Calculated properties

We ran DFT-r2SCAN on As2O5 (C2/c, monoclinic) and found that its volume is 11 Å³/atom. Measurements on As2O5 (P212121) find a volume of 12.07 Å³/atom (diffraction).